First-principles data

BaO$_3$Zr (Pm$\bar{3}$m), with the lattice vectors of BaTiO$_3$
functional: GW (G₀W₀@PBE)
theoretical smallest direct gap: 4.971 eV
experimental value: unstrained BaO3Zr (cubic perovskite, Pm-3m): smallest direct gap 4.86 eV (UV-visible transmittance)